Q: What does DFT-PBEsol give for tetragonal ZrGeO4 (P-4m2) (remark: without LO-TO splitting)?
A: The highest Γ-point phonon frequency is 704 cm^-1.
When ZrGeO4 (I41/a) is measured, the highest zone-centre phonon is 802 cm⁻¹ (powder, Raman spectroscopy).

Q: What does PBE+D3(BJ) give for 2H-WSe2 (P6_3/mmc) (-0.8% uniaxial strain along [1-100]) (remark: without LO-TO splitting)?
A: The highest Γ-point phonon frequency is 308 cm^-1.
Experimentally, unstrained WSe2 (P63/mmc) has a highest zone-centre phonon of 310 cm⁻¹ (resonant Raman scattering).